Calculated properties

Formula  Symmetry  Functional  Result  lab value
Ba<sub>8</sub>Mn<sub>3</sub>Os<sub>4</sub>WO<sub>24</sub>  Pm-3m, No. 221  r²SCAN+U  compression modulus 140 GPa  -
MgS  P6<sub>3</sub>/m, No. 176  r2SCAN meta-GGA  V/N 24.5 Å³ per atom  MgS (Fm-3m): volume 17.61 Å³/atom (diffraction)